{"compound": "NaReO4", "space_group": "I41/a", "system": "nitrogen dopant on an oxygen site (NO), 6.25% N", "method": "DFT (r2SCAN)", "net spin magnetic moment per cell [μB]": 1, "maximum site-projected spin moment [μB]": 0.521}
{"compound": "W2Re(001) slab", "space_group": "Fmmm", "system": "13.2 Å film", "method": "DFT-PBEsol", "D(E_F) [states/eV per atom]": 0.904}
{"compound": "ZrN", "space_group": "I4/mmm", "system": "carbon dopant on a nitrogen site (CN), under -3% of biaxial strain in the (001) plane, 25% C", "method": "DFT (r2SCAN)", "density of states within about 0.4 eV of the Fermi energy [states/eV per atom]": 0.251}
{"compound": "TiS3", "space_group": "P21/m", "system": "sheet, 1 layer", "method": "hybrid DFT (HSE06)", "calculated band gap [eV]": 1.12, "measured": "bulk TiS3 (P21/m): band gap 1.07 eV (optical absorption)"}
{"compound": "Cu6BrCl5", "space_group": "P31m", "method": "PET-OMAD-S (machine-learned potential)", "isotropic shear modulus μ (Hill approximation) [GPa]": 8.98, "aggregate Young's modulus Y (VRH) [GPa]": 25.64, "ω_max(Γ) of the simulation cell [cm^-1]": 263.2, "mixing enthalpy with respect to P63mc CuCl and P63mc CuBr [meV per atom]": 2.026, "polycrystalline Poisson's ratio ν (Hill average)": 0.428, "polycrystalline longitudinal elastic wave velocity v_l [km/s]": 3.909}
{"compound": "SnGeBi4Te8", "space_group": "C2/m", "system": "sheet, 1 layer", "method": "DFT (LDA)", "E_vac − E_VBM [eV]": 5.19}
{"compound": "D03 Mg3La(110) slab", "system": "10.5 Å film", "method": "PBE+D3", "remark": "doubtful: it includes the strain energy of another functional's geometry", "E_surf [J/m^2]": 1.05}
{"compound": "La2SO6", "space_group": "C2/c", "method": "MACE-MPA-0 (machine-learned potential)", "formation energy [eV/atom]": -2.92}
{"compound": "ZnWO4", "space_group": "P2/c", "system": "(001) surface, 12.3 Å film", "method": "MS2", "remark": "doubtful: it includes the strain energy of another functional's geometry", "E_surf [J/m^2]": 1.14}
{"compound": "GeSi2", "space_group": "P3m1", "method": "HSEsol", "calculated minimum direct band gap [eV]": 1.909}
{"compound": "Cu3TaSeS3", "space_group": "R3m", "method": "DFT-PBE", "ε(0)": 6.5}
{"compound": "TaPbSe2", "space_group": "P-6m2", "method": "DFT-PBEsol", "formation energy [eV/atom]": -0.69}